Calculated properties

crystal & space group & system & observed & functional & computed VBM–CBM gap [eV] \\
\hline
zinc-blende ZnS & - & under biaxial strain of +1.6% in the (001) plane & unstrained ZnS (zincblende, F-43m): band gap 3.8 eV (direct) & PBE0@PBE & 4.02 \\
c-boron phosphide & - & uniaxial [111] strain of +2.4%, laterally clamped & unstrained BP (F-43m): band gap 2.0 eV (300 K) & PBE0 & 2.77 \\
rutile zinc fluoride & P4$_{2}$/mnm & - & band gap 7.0 eV & GW (G0W0@PBE) & 6.87 \\
ordered ZnS$_{0.5}$Se$_{0.5}$ & P$\bar{4}$m2 & - & - & DFT-PBEsol & 1.55 \\
AlB$_{3}$N$_{4}$ & P$\bar{4}$m2 & under biaxial strain of -2.25% in the (100) plane & - & PBE+D3(BJ) & 3.07 \\
CsO$_{3}$Cl & R3m & lattice fixed to that of RbO$_{3}$Cl & - & DFT-r2SCAN & 5.58 \\
TiNbCN & P3m1 & - & - & DFT-PBE & 0.00 \\
NaCl-type barium selenide & - & ε$_{biax}$ = +1.5% in the (001) plane, all other strains zero & unstrained BaSe (Fm-3m): band gap 3.6 eV & DFT-PBEsol & 1.81 \\
zinc-blende ZnSe & F-43m & +2% biaxial strain in the (001) plane & unstrained ZnSe (F-43m): band gap 2.67 eV (300 K, direct) & HSE06@PBE & 2.21 \\
lanthanum monotelluride & Fm$\bar{3}$m & lattice fixed to that of InTe & unstrained LaTe (NaCl type, Fm-3m): band gap 0 eV (a metal, no gap) & PBEsol+SOC & 0.00 \\
layered LiRhO$_{2}$ & - & - & - & HSE06@PBE & 3.28 \\
cesium iodide & Fm$\bar{3}$m & - & CsI (Pm-3m): band gap 6.2 eV & DFT-HSE06 & 4.94 \\